PBEsol gives ScVSiGe (Pmc21) (-0.8% biaxial strain in the (100) plane) a length of lattice vector a of 3.721 angstrom, a b lattice parameter of 5.026 angstrom, a lattice parameter c of 6.614 angstrom, a density of 5.279 g cm⁻³, a nearest-neighbor distance averaged over all atoms of 2.513 angstrom and a minimum distance from Sc to its nearest neighbors of 2.567 angstrom. PBEsol predicts that tantalum tin platinum telluride (TaSnPt₂Te₈) (P2/m, monoclinic) has a length of lattice vector a of 5.645 angstrom, a b lattice parameter of 8.204 angstrom, a lattice parameter c of 6.952 angstrom, a density of 8.823 g cm⁻³, a nearest-neighbor distance averaged over all atoms of 2.747 angstrom and a conventional unit cell angle β of 90.22 °. AM05 predicts that indium gallium phosphide (In₅Ga₃P₈) (C2, monoclinic) has an E_form of -0.06 eV atom⁻¹. PET-OMat-S (machine-learned potential) predicts that Al₆P₅As (Pmm2, orthorhombic) has an E_form of -0.60 eV atom⁻¹. PBE predicts that sodium silver oxide (NaAgO) (P4̄3m, cubic) (remark: doubtful: it includes the strain energy of another functional's geometry) has a relative energy vs. F4̄3m ordering of -16.72 meV/atom. PBEsol gives Pt3PdGeSi3 (Pm) (+4.5% biaxial strain in the (100) plane, other dimensions held) a nearest-neighbor distance averaged over all atoms of 2.457 angstrom, a minimum distance from Pd to its nearest neighbors of 2.457 angstrom and a longest Pd–X distance (X = first-shell neighbor) of 3.161 angstrom. PBE+rVV10L gives rock-salt InAs (Fm-3m) a bulk modulus of 66 GPa. As measured, it has a bulk modulus of 40.6 GPa (6-coordinate, high-pressure phase). CHGNet 0.3.0+D3(BJ) (machine-learned potential) gives AlB₅N₆ (P6̄m2, hexagonal) (2 GPa) a cell volume per atom of 9.0 Å3/atom. PBE predicts that the Au-In compound AuIn (P3m1, trigonal) has a cell volume per atom of 23.2 Å3/atom. PET-MAD-S 1.6 (machine-learned potential) gives TaO2F (P4/mmm) (-2.4% uniaxial strain along [001]) a cell volume per atom of 14.8 Å3/atom. PET-MAD-S 1.6 (machine-learned potential) gives B1 cadmium oxide (cell parameters taken from CaO) an aggregate compressional wave velocity VP of 4.703 km/s, a polycrystalline shear wave velocity of 2.396 km/s and a θD from elastic constants of 333.2 K. In experiments on unstrained CdO (NaCl type, Fm-3m), the Debye temperature is 255 K (298 K, diffraction, X-ray Debye-Waller factors). PBE gives CoP₃ (cobalt triphosphide) (Im3̄, cubic) (remark: doubtful) an electronic density of states near the Fermi level (within about 0.4 eV) of 0.050 states/eV per atom. r2SCAN gives beta-chromium phosphate ((001)-plane biaxial strain: +3%) (remark: not the ground state; doubtful) an energy relative to the unstrained structure of 17.38 meV/atom. PBEsol predicts that Ba₂InSbTe₅ (Cmc2₁, orthorhombic) has a density of 6.032 g cm⁻³, a nearest-neighbor distance averaged over all atoms of 2.985 angstrom, a length of lattice vector a of 4.553 angstrom, a b lattice parameter of 20.27 angstrom, a lattice parameter c of 13.71 angstrom and an average distance from the Te site to the atoms in its nearest-neighbour shell of 2.953 angstrom. When Ba2InSbTe5 (orthorhombic) is measured, the density is 6 g/cm³ (153 K, calculated from X-ray cell). SevenNet-l3i5 (machine-learned potential) gives zinc tin oxide (Zn₆SnO₈) (Fm3̄m, cubic) an aggregate compressional wave velocity VP of 5.681 km/s, a polycrystalline shear wave velocity of 2.783 km/s and a θD from elastic constants of 416.1 K. HSE06@PBE predicts that Sb₂SeTe₂ (R3m, rhombohedral) has a theoretical energy gap of 0.23 eV. In the lab, Sb2SeTe2 (R-3m) shows a band gap of 0.34 eV (296 K, optical transmission). PBEsol gives pyrite-type magnesium ditelluride (+3% biaxial strain in (111), no Poisson relaxation) (remark: without LO-TO splitting) a maximum zone-center phonon frequency (no LO-TO splitting) of 205 1/cm. rev-vdW-DF2 gives ScGe₂SbTe₅ (P3m1, trigonal) (-1% [11̄00] uniaxial strain) an energy relative to the unstrained structure of 0.601 meV/atom and a σ_uniaxial (tensile > 0) of -0.624 GPa. r2SCAN gives Al₂PSb (R3m, rhombohedral) (8 GPa) a hole effective mass mh* harmonically averaged over directions of 0.247 m_0. r2SCAN gives Mn₃S₂Te (P3m1, trigonal) (cell parameters taken from Cd₃S₂Te) a theoretical energy gap of 0.16 eV. PBEsol gives Ge₂Sb₂Te₅ (GST) (Cm, monoclinic) a cell volume per atom of 29.7 Å3/atom. PET-OMat-S (machine-learned potential) gives Al₄P₃As (Cm, monoclinic) a bulk modulus of 79 GPa. PET-OMat-S (machine-learned potential) gives the Al-Au compound Al₂Au (Fm3̄m, cubic) (cell parameters taken from Al₂Cu) (remark: without LO-TO splitting) a maximum zone-center phonon frequency (no LO-TO splitting) of 316 1/cm. PET-OMat-S+D3(BJ) (machine-learned potential) predicts that α-quartz SiO2 (P3121) has a cell volume per atom of 12.6 Å3/atom. In experiments on it, the volume is 12.57 Å³/atom (diffraction).